Computed values

[PBE+D3(BJ)] TiVS4 (space group P2/m), sheet, 2 layers: computed bandgap energy = 0.0 eV
[HSE06@PBE] SnSi2Ge3 (space group Imm2), (010) slab, 6.1 Å film, hydrogen-capped: electron affinity χ = 3.2 eV
[PBEsol] Fe3Co (space group Cmmm), (010) slab, 5.9 Å film: γ_surf = 2.7 J/m²
[PBE] LiPSe2 (space group Cc): mean separation ⟨d⟩ between phosphorus and its 3 closest neighbors = 2.327 angstrom
[PBE] rock-salt HfN (space group Fm-3m): near-Fermi-level density of states (DOS, window half-width ≈ 0.2 eV) = 0.300 states/eV per atom, average v_F = 10.89 10⁵ m/s
[PBEsol] Ni2InSb (space group Pmn21), (100) slab, 3.8 Å film: electron work function = 4.3 eV
[r²SCAN] Si6C5Ge (space group P31m), substitutional P on the Si site (site 3 of 3), 1 in 18: lattice parameter along the a axis = 5.578 angstrom, c = 5.246 angstrom, average nearest-neighbor distance at the 3-coordinate dopant site = 2.030 angstrom, relative change in mean atomic volume = 0.217 %
[PET-OMat-S (machine-learned potential)] CdZnSe2 (space group R3m), (11-20) surface, 6.2 Å film: γ_surf = 0.3 J/m²
[RPBE] Hf2ZrS6 (space group C2/m), atomically thin sheet, 1 layer: computed bandgap energy = 1.2 eV
[r²SCAN] HfZr2TiN4 (space group P4/mmm), neutral vacancy on the Zr sublattice, 32-atom cell: near-Fermi-level density of states (DOS, window half-width ≈ 0.4 eV) = 0.360 states/eV per atom
[PBEsol] TiAlO3 (space group R3c): lattice parameter along the a axis = 4.959 angstrom, c = 13.33 angstrom, crystal density = 4.311 g/cm^3, average distance from each atom to its closest neighbor = 1.898 angstrom, shortest interatomic distance = 1.872 angstrom
[PBE] Ge2SiN4 (space group I-42d), neutral Ge vacancy, 28-atom cell, from the pure elements: defect formation enthalpy ΔH_f = 7.8 eV
[PBE] CoFe (space group R-3m), (11-20) slab, 5.1 Å film: net spin moment = 2.2 μB/atom
[PBE+D3(BJ)] TaMoS2Se2 (space group P-6m2), substitutional Bi on the S site, 1 in 8: near-Fermi-level density of states (DOS, window half-width ≈ 0.4 eV) = 0.310 states/eV per atom
[PBEsol] NaAu2CdGe2 (space group Imm2), (100) slab, 4.3 Å film (remark: doubtful): near-Fermi-level density of states (DOS, window half-width ≈ 0.2 eV) = 0.363 states/eV per atom
[r²SCAN+D3(BJ)] Ga2TeSe (space group P3m1), sheet, 2 layers (remark: doubtful): valence band maximum below the vacuum level = 5.7 eV
[PBEsol] Sb4SSeTe4, Sn substituting for Sb (site 4 of 4) in a sheet, 1 in 8 (remark: doubtful): total spin magnetic moment of the cell = 0.365 Bohr magnetons, maximum site-projected spin moment = 0.043 Bohr magnetons
[PBE] ZnO, (10-10) slab, 8.5 Å film: valence band maximum below the vacuum level = 5.8 eV; vs observed: ionisation energy 7.82 eV ((10-10) face)
[r²SCAN] body-centered cubic Ta, (110) slab, 14.1 Å film (remark: doubtful: it includes the strain energy of another functional's geometry): γ_surf = 2.5 J/m²; vs observed: Ta (bcc, Im-3m): mean surface energy 2.9 J/m² (value for 0 K)
[PBEsol] FeB (space group Pnma), (001) slab, 4.0 Å film: net spin moment = 1.0 μB/atom
[MACE-MPA-0 (machine-learned potential)] Zr2TaNb5N5 (space group Pmm2), neutral vacancy on the Zr sublattice (5-fold site), 26-atom cell, from the pure elements: defect formation enthalpy ΔH_f = 3.2 eV
[MACE-MPA-0 (machine-learned potential)] PdNi (space group R-3m), (10-10) surface, 4.6 Å film: γ_surf = 1.6 J/m²
[WC] InGa2PAs2 (space group Cm), substitutional Si on the P site, 1 in 5 (remark: doubtful: it includes the strain energy of another functional's geometry): substitution energy = 1.5 eV
[r²SCAN] corundum (Al2O3), substitutional vanadium on the Al site, 1 in 16: substitution energy = 2.3 eV
[PBE] NiS (space group P-3m1), neutral vacancy on the Ni sublattice, 36-atom cell: near-Fermi-level density of states (DOS, window half-width ≈ 0.4 eV) = 0.752 states/eV per atom
[PBEsol] KSn2AsBr2 (space group P-6m2), neutral As-on-Br antisite, 24-atom cell (remark: doubtful: the k-points may have missed a band edge, or a crossing of bands): computed energy of the lowest unoccupied state relative to the highest occupied state = 0.038 eV
[PBE] RbAu (space group Pm-3m), (110) slab, 11.9 Å film: electron affinity χ = 2.7 eV
[PBEsol+D3(BJ)] Ga3PAs2 (space group Pmn21): computed bandgap energy = 1.0 eV
[PBE] GaN, neutral vacancy on the N sublattice, 36-atom cell, N-rich: defect formation enthalpy ΔH_f = 3.6 eV
[MACE-MPA-0 (machine-learned potential)] AlN (space group F-43m), neutral N interstitial, 54-atom cell, Al-rich: defect formation enthalpy ΔH_f = 7.2 eV
[PBE0] ThOSe (space group P4/nmm), substitutional Te on the Se site, 1 in 8: computed widest gap in the density of states around E_F = 2.235 eV, computed energy of the lowest unoccupied state relative to the highest occupied state = 2.235 eV; vs observed: undoped ThOSe (P4/nmm): band gap 1.65 eV (single crystal, single-crystal optical absorption)
[PBEsol] Al4BSb5 (space group Imm2): bulk modulus B_0 = 59 GPa